Computed values

* MgZnO2 in R3m: PBE+D3 calculated lowest direct band-gap energy E_dir 1.627 eV [measured: MgZnO2 (alloy, P63mc): band gap 4.5 eV (film)]
* Nowotny–Juza LiMgAs, (110) facet, 4.4 Å thin film: HSE06@PBE calculated lowest direct band-gap energy E_dir 2.330 eV